Q: What does vdW-DF-cx+U give for beta-mercuric sulfide?
A: The V/N is 26 A^3/atom.
In experiments on it, the volume is 25.05 Å³/atom (diffraction).

Q: What does TPSS give for ScInAlN3 (P3m1) (under uniaxial strain of -0.75% in the [1-100] direction)?
A: The V/N is 11 A^3/atom.